Computed values

Within GW (G0W0 from PBEsol), Pb2SeTe (Pmn21) is found to have a computed VBM–CBM gap of 0.84 eV. Experiment gives PbSe0.5Te0.5 (alloy, Fm-3m) a band gap of 0.3 eV (300 K, optical gap).

Within evGW0@r2SCAN, BaTa2Se2S4 (No. 8) (at 2 GPa) is found to have a computed VBM–CBM gap of 1.98 eV.

Ti6MoCu (No. 47) was studied in rev-vdW-DF2, where its computed VBM–CBM gap equals 0.00 eV.

Within DFT-HSE06, In2BiSe (No. 74) is found to have a computed VBM–CBM gap of 0.00 eV.